DFT results

Compound; Space group; Case; Theory; Remark; Result; lab value
BrCl4ITl2Zr; Cm, no. 8; +4.5% biaxial strain in the (001) plane, other dimensions held; GGA-PBEsol; -; theoretical minimum direct band gap 2.635 eV; -
fluorite-type Al2Pt; -; +3.38% shear strain between [001] and [110]; MEAM (force field); without LO-TO splitting; ω_max(Γ) 409 cm-1; -
2H-ScCuO2; P63/mmc; -2% uniaxial strain along [0001]; TASK; -; theoretical minimum direct band gap 3.039 eV; unstrained ScCuO2 (3-layer polytype, R-3m): optical gap 3.88 eV (powder, UV-vis absorption spectra)
TiMn2Ga; Fm-3m; -; r²SCAN; doubtful; lowest ω_opt(Γ) (< 0 if imaginary) 183.2 cm-1; -